We ran sX-LDA on SrAuP(11$\bar{2}$0) (P6$_3$/mmc, no. 194) (slab thickness = 4.3 Å) and found that its electron affinity is 2.85 eV. In experiments on undoped CdSe0.2Te0.8 (alloy, F-43m), the band gap is 1.43 eV (photoluminescence). We ran HSE on neutral antisite Se on the Te sublattice (site 2 of 2) in ordered CdSe$_{0.2}$Te$_{0.8}$ (I$\bar{4}$m2, no. 119) (simulation box of 30 atoms) and found that its calculated widest gap near the Fermi level is 1.354 eV and its calculated gap between filled and empty levels is 1.354 eV. When EuAl$_2$Ge$_2$(11$\bar{2}$0) (P$\bar{3}$m1, no. 164) (slab thickness = 8.4 Å) is calculated with HSE12, the ionization energy is 3.72 eV. We ran SevenNet-0 (machine-learned potential) on AcCN$_2$F(0 1 0) (P2$_1$/m, no. 11) (slab thickness = 12.3 Å) and found that its surface energy is 0.53 J/m².